Simulation summary

Formula	Space group	System	experiment	Functional	Remark	Result
alpha-molybdenum diboride	-	at p = 10 GPa	-	PET-OMAD-S (machine-learned potential)	-	lowest optical phonon at the zone centre (negative if imaginary) 342.9 cm⁻¹
HfSiC2	R3m	-2.4% biaxial strain in the (0001) plane	-	PBEsol	-	lowest optical phonon at the zone centre (negative if imaginary) 111.5 cm⁻¹
3C-carborundum	-	-	shear modulus = 168.3 GPa (β, cubic), Young's modulus = 400 GPa (β, ceramic), C11 = 390 GPa (cubic), C12 = 132 GPa (give or take 10), C44 = 256 GPa (cubic)	PBEsol	-	shear modulus (Hill average) 187.1 GPa; Young's modulus (Hill average) 437.8 GPa; elastic constant C11 389.2 GPa; elastic constant C12 137.0 GPa; elastic constant C44 243.8 GPa
ordered Sc₀.₅In₀.₅N	R3m, rhombohedral	-	-	r2SCAN	-	hole mass (harmonic mean over directions) 0.935 m_e
Ru₂MoNi	P6̄m2, hexagonal	-	-	PET-OMAD-S (machine-learned potential)	-	elastic constant C44 95.32 GPa; Poisson's ratio (Hill average) 0.328; longitudinal speed of sound in a polycrystal 6.090 km/s; transverse speed of sound in a polycrystal 3.083 km/s; elastic Debye temperature 435.2 K
ZnTe	F-43m	at 0.5 GPa	ZnTe (F-43m) at ambient pressure: volume = 28.08 Å³/atom (diffraction)	LAK	-	volume 29.8 Å³ per atom
rock salt strontium monoselenide	Fm3̄m, cubic	-	-	PET-OMAD-S (machine-learned potential)	-	shear modulus (Hill average) 26.73 GPa; Young's modulus (Hill average) 65.73 GPa; elastic constant C11 98.92 GPa; elastic constant C12 11.27 GPa; elastic constant C44 18.98 GPa; highest zone-centre vibration of the computed cell 145.4 cm⁻¹
CaCd₂Sb₂	P3̄m1, trigonal	-	volume = 28.44 Å³/atom (diffraction)	PBEsol	-	volume 27.9 Å³ per atom
TaGaN₂	P3m1, trigonal	-	-	MACE-MPA-0 (machine-learned potential)	-	volume 12.5 Å³ per atom
B1 magnesium monosulfide	-	+1.5% shear deformation between [110] and [001]	-	PBEsol	-	mean distance to the nearest neighbour 2.591 Å; shortest distance from Mg to its first shell of neighbours 2.591 Å; longest distance from Mg to its first shell of neighbours 2.591 Å
TaHfC₂	P4/mmm, tetragonal	-	-	PBE	without LO-TO splitting	highest zone-center phonon frequency 624 cm⁻¹
AgMo₃	Pm3̄m, cubic	-	-	PBE	-	density of states within about 0.2 eV of the Fermi level 0.602 states/eV per atom; mean Fermi velocity 6.377 10⁵ m/s
cooperite (platinous sulfide)	-	-0.5% strain applied along the [001] axis	unstrained PtS (P42/mmc): volume = 18.36 Å³/atom (diffraction)	PBE	-	volume 19.1 Å³ per atom
HfNb₃B₈	P6/mmm, hexagonal	-	-	PET-OMAD-S (machine-learned potential)	-	formation energy -0.86 eV per atom
alpha-aluminium	-	(001)-plane biaxial strain: +0.75%	-	PET-MAD-S 1.6 (machine-learned potential)	-	energy relative to the unstrained cell 0.464 meV/atom; mean in-plane stress, positive in tension 0.671 GPa
rock salt hafnium(IV) carbide	Fm3̄m, cubic	at p = 4 GPa	-	PBE	-	density of states within about 0.2 eV of the Fermi level 0.137 states/eV per atom
rubidium azide	P4/mmm, tetragonal	(100)-plane biaxial strain: +1.5%	-	PET-MAD-S 1.6 (machine-learned potential)	-	volume 20.0 Å³ per atom
TiNbCN	I4₁md, tetragonal	-	-	LDA	-	density of states within about 0.2 eV of the Fermi level 0.346 states/eV per atom
YPb₃	Pm3̄m, cubic	-	-	PET-OMAD-S (machine-learned potential)	-	longitudinal speed of sound in a polycrystal 2.475 km/s; transverse speed of sound in a polycrystal 0.907 km/s; elastic Debye temperature 101.2 K
zirconium(IV) oxide	P4₂/nmc, tetragonal	-	-	PBE	-	mean electron effective mass 0.81 electron masses
brucite MgH2O2	P-3m1	+3% biaxial strain in the (0001) plane, other dimensions held	-	PBE+D3	-	calculated band gap 4.30 eV
BaAlGeH	P3m1, trigonal	-	-	PBEsol	-	elastic constant C44 43.63 GPa; Poisson's ratio (Hill average) 0.188; longitudinal speed of sound in a polycrystal 4.669 km/s; transverse speed of sound in a polycrystal 2.895 km/s; elastic Debye temperature 346.4 K
AgCuAl₂	P4/mmm, tetragonal	-	-	PBE	without LO-TO splitting	highest zone-center phonon frequency 291 cm⁻¹
BeZnSe2	R3m	+0.5% biaxial strain in the (0001) plane	-	PBE0@PBE	-	calculated band gap 4.12 eV
hcp elemental magnesium	-	at p = 1 GPa	Mg (P63/mmc) at ambient pressure: volume = 23.24 Å³/atom (diffraction)	MEAM (force field)	-	volume 22.6 Å³ per atom
B11 ZrAg	P4/nmm	+2.4% uniaxial strain along [110]	-	PBEsol	-	mean transverse strain -0.674 %
white tin (elemental tin)	-	-	volume = 27.06 Å³/atom (298 K, diffraction)	r2SCAN	-	volume 27.6 Å³ per atom
zinc blende Sn₀.₅Ge₀.₅	-	(001)-plane biaxial strain: +3%	-	r2SCAN	-	volume 29.7 Å³ per atom
AuAg2Ga	P-6m2	-	-	AM05	doubtful	density of states within about 0.2 eV of the Fermi level 0.310 states/eV per atom; mean Fermi velocity 8.313 10⁵ m/s
AlB₂P₂As	I4̄m2, tetragonal	+1.5% strain applied along the [001] axis	-	GW (G0W0@PBE)	-	calculated smallest direct gap 1.504 eV
Pt₂Al₃	P3̄m1, trigonal	+0.5% strain applied along the [0001] axis	-	PBEsol	-	resistivity from phonons at 300 K (in the basal plane) 5.321 μΩ cm; resistivity from phonons at 300 K (along c) 9.510 μΩ cm; electron-phonon coupling constant λ 0.169; electrons' mean free path at 300 K 29.31 nm
NiAgCu₂	P4/mmm, tetragonal	-	-	AM05	-	density of states within about 0.2 eV of the Fermi level 0.507 states/eV per atom; mean Fermi velocity 4.794 10⁵ m/s